First-principles data

compound & symmetry & case & observed & method & remark & bulk modulus [GPa] \\
\hline
monoclinic SrZrNi$_{4}$P$_{4}$ & C2/m, monoclinic & - & - & PBEsol & - & 156 \\
Al2AgCu & P-6m2 & - & - & PET-OMat-S (machine-learned potential) & - & 102 \\
CuAu-I ordered InGaAs2 & P-4m2 & - & - & PET-OMAD-S (machine-learned potential) & - & 58 \\
rock-salt YN & - & - & - & PET-OMat-S (machine-learned potential) & - & 154 \\
cubic ZrO$_{2}$ & Fm$\bar{3}$m, cubic & - & ZrO2 (cubic, Fm-3m): bulk modulus = 239 GPa (film, nanostructure, nanocrystalline, 5-10 nm grains, stabilizer-free, derived from indentation, nanoindentation) & PBEsol & - & 255 \\
monoclinic W$_{3}$TiSi$_{5}$ & Cm, monoclinic & - & - & SevenNet-l3i5 (machine-learned potential) & - & 208 \\
YIn5N6 & P2/m & - & - & PET-OMAD-S (machine-learned potential) & - & 161 \\
rhombohedral Mg$_{3}$Al$_{2}$O$_{6}$ & R3m, rhombohedral & - & - & SevenNet-l3i5 (machine-learned potential) & - & 155 \\
PdNi3 & R-3m & - & - & EAM (force field) & - & 152 \\
cuprite Cu$_{2}$O & - & - & bulk modulus = 111.96 GPa (Cu2O type, adiabatic, Hill average from single-crystal elastic constants, ultrasonic pulse) & PBE & doubtful & 111 \\
trigonal Pd$_{2}$AlSi$_{2}$ & P$\bar{3}$m1, trigonal & - & - & MACE-MPA-0 (machine-learned potential) & - & 124 \\
cubic SrTiO$_{3}$ & - & - & bulk modulus = 174 GPa & PBE & - & 169 \\
TiMo & Cmmm & - & - & PBE & - & 176 \\
BaCaSn2O6 & P4/mmm & - & - & rigid-ion Morse (force field) & - & 156 \\
trigonal InAl$_{2}$P$_{2}$Sb & P3m1, trigonal & - & - & r²SCAN+D3(BJ)-ATM & - & 71 \\
rock-salt PbS & - & - & bulk modulus = 62 GPa (cubic, polycrystal, 293 K) & LDA & - & 65 \\
tetragonal ScGaN$_{2}$ & P4/mmm, tetragonal & at the lattice parameters of ScAlN$_{2}$ & - & LDA & - & 280 \\
cubic NiFe$_{2}$ & Fm$\bar{3}$m, cubic & - & NiFe2 (alloy, Fm-3m): bulk modulus = 101.6 GPa (298 K, adiabatic) & SevenNet-0 (machine-learned potential) & - & 123 \\
FeCoAl2As2 & R-3m & - & - & MACE-MPA-0 (machine-learned potential) & - & 82 \\
orthorhombic PtPdBr$_{8}$ & Imm2, orthorhombic & - & - & RPBE & - & 15 \\
orthorhombic TiWAl$_{6}$ & Cmmm, orthorhombic & - & - & PET-MAD-S 1.6 (machine-learned potential) & - & 134 \\
Co2PtRuSi4 & Pm & - & - & PET-OMat-S (machine-learned potential) & - & 188 \\
RuCu2Al & F-43m & - & - & PBE & - & 167 \\
gray selenium (Se) & - & - & bulk modulus = 8.3 GPa (298 K) & PBEsol & - & 29 \\
rhombohedral Ge$_{2}$SSe & R$\bar{3}$m, rhombohedral & - & - & optB88-vdW & - & 59 \\
tetragonal CuO & P4$_{2}$/mmc, tetragonal & - & - & PBEsol & - & 164 \\
orthorhombic ReFePtNi & Pmmm, orthorhombic & - & - & SevenNet-l3i5 (machine-learned potential) & not the ground state; doubtful: it relaxed to a cell whose proportions differ from the given one's by over 8% & 237 \\
TiBiFe2O6 & #146 & - & - & MACE-MPA-0 (machine-learned potential) & - & 124 \\
trigonal Zn$_{4}$SSe$_{2}$Te & P3m1, trigonal & - & - & SevenNet-0 (machine-learned potential) & - & 55 \\
monoclinic K$_{2}$LaAlTe$_{4}$ & C2/m, monoclinic & - & - & PBEsol & - & 29 \\
zinc-blende BP & - & - & bulk modulus = 173 GPa (zinc blende, elastic measurements) & PET-OMat-S (machine-learned potential) & - & 151 \\
monoclinic Al$_{3}$P$_{2}$As & Cc, monoclinic & - & - & PET-OMat-S (machine-learned potential) & - & 77 \\